When CaRh2P2 (space group I4/mmm) is calculated with r²SCAN, the volume is 15.6 Å³/atom.
Experimentally, Ag3AsS3 (R3c) has a volume of 20.98 Å³/atom (diffraction). When Ag3AsS3 (space group R3c) is calculated with GGA-PBE, the volume is 22.8 Å³/atom.
In experiments on Lu2O3 (I213), the volume is 14.02 Å³/atom (diffraction). We ran HSE on Lu2O3 (space group R-3c) and found that its volume is 13.7 Å³/atom.
We ran r²SCAN on NbPt (space group Pnma) and found that its volume is 17.4 Å³/atom.
When ZnS2O7 (space group P2_1/c) is calculated with r²SCAN, the volume is 14.6 Å³/atom.
We ran r²SCAN on LiLaAl2 (space group Cmcm) and found that its volume is 24.5 Å³/atom.
Experimentally, NaFeF3 (Cmcm) has a volume of 11.95 Å³/atom (300 K, diffraction). When NaFeF3 (space group P-1) is calculated with r²SCAN+U, the volume is 12.9 Å³/atom.
We ran r²SCAN on CaGa2N2 (space group R-3m) and found that its volume is 13.2 Å³/atom.
As measured, Cs2SiP2 (Ibam) has a volume of 32.66 Å³/atom (diffraction). When Cs2SiP2 (space group Ibam) is calculated with GGA-PBE, the volume is 34.3 Å³/atom.
When La2Co4Ge3Sb (space group P4mm) is calculated with r²SCAN, the volume is 18.2 Å³/atom.
We ran r²SCAN on NaCaScO3 (space group C2) and found that its volume is 12.1 Å³/atom.
We ran r²SCAN+rVV10 on KPaF6 (space group Cmme) and found that its volume is 16.3 Å³/atom.
We ran r²SCAN on Ti5Be2B4 (space group Immm) and found that its volume is 11.6 Å³/atom.
We ran GGA-PBE on GdAlSi (space group I4_1md) and found that its volume is 20.8 Å³/atom.
When Pt5C2O2Cl10 (space group P1) is calculated with r²SCAN+D4, the volume is 23.2 Å³/atom.
Experiment gives Bi2O2Se (I4/mmm) a volume of 18.49 Å³/atom (diffraction). We ran HSE06+D3 on Bi2O2Se (space group C2/m) and found that its volume is 19.7 Å³/atom.